DFT results

At the rSCAN level, a 2D sheet of orthorhombic ordered Sn0.5Ge0.5Se in #26 (3 layers thick) shows a calculated smallest direct gap of 0.817 eV.
In the lab, bulk RbF (cubic NaCl, Fm-3m) shows a band gap of 10.0 eV. According to LDA, the cubic RbF(001) surface in #225 (8.2 Å thick) has a calculated smallest direct gap of 5.222 eV.
At the HSE06@PBE level, the orthorhombic Mg2CdO3(010) surface in #71 (4.4 Å thick) shows a calculated smallest direct gap of 3.234 eV.
According to PBE, the antifluorite Rb2Se(111) surface (13.8 Å thick) has a calculated smallest direct gap of 1.852 eV.
Measurements on bulk Mo0.5W0.5S2 (alloy, 2H, P63/mmc) find a smallest direct gap of 1.94 eV (80 K, reflectance spectroscopy). At the HSE06@PBE level, a sheet of WMoS4 in C2/m (2 layers) shows a calculated smallest direct gap of 2.199 eV.
According to PBE0@PBE, Al2CS in R3m has a calculated smallest direct gap of 3.443 eV.
At the HSE06@PBE level, the orthorhombic GeZrO4(100) surface in #65 (9.9 Å thick) shows a calculated smallest direct gap of 2.207 eV.
At the r2SCAN level, the (100) surface of HfWO4 in P-1 (5.0 Å film) shows a calculated smallest direct gap of 0.609 eV.
Experiment gives InTe (P63/mmc) a band gap of 1.8 eV (film, 2 layers, scanning tunnelling spectroscopy). At the HSE06 level, a sheet of InTe in P63/mmc (3 layers) shows a calculated smallest direct gap of 1.375 eV.
In experiments on bulk Zr0.5Ti0.5O2 (alloy, Pbcn), the band gap is 3.65 eV (diffuse reflectance at room temperature). According to PBE, the orthorhombic ordered Zr0.5Ti0.5O2(100) surface in #51 (3.9 Å thick) has a calculated smallest direct gap of 3.120 eV.
At the HSE06@PBE level, PbSb2O6-type CaSb2O6 in P-31m shows a calculated smallest direct gap of 4.855 eV.
According to HSE06@PBE, a 2D sheet of tetragonal GeS2 in #137 (1 ML) has a calculated smallest direct gap of 2.796 eV.